Computed values

tetragonal indium phosphide (InP) (space group #136)
functional: r²SCANh
average volume per atom: 26.9 Å³ per atom
observed: InP (F-43m): volume 25.41 Å³/atom (diffraction)